Simulation summary

- YTaO4 in Cmc21: SevenNet-l3i5 (machine-learned potential) Voigt–Reuss–Hill shear modulus 63.50 GPa, Young's modulus E in the Hill approximation 158.6 GPa, Poisson's ratio νH in the Hill approximation 0.249, polycrystalline longitudinal sound velocity 5.297 km s⁻¹, transverse elastic wave velocity in the polycrystal 3.062 km s⁻¹, Debye temperature from elastic wave velocities 423.5 K [experiment: YTaO4 (P2/c): Young's modulus 182 GPa (film, nanoindentation)]
- SrHfSi2O7 in Cmcm: SevenNet-l3i5+D3(BJ) (machine-learned potential) Voigt–Reuss–Hill shear modulus 43.07 GPa, Young's modulus E in the Hill approximation 112.7 GPa, Poisson's ratio νH in the Hill approximation 0.309, polycrystalline longitudinal sound velocity 5.559 km s⁻¹, transverse elastic wave velocity in the polycrystal 2.925 km s⁻¹, Debye temperature from elastic wave velocities 413.9 K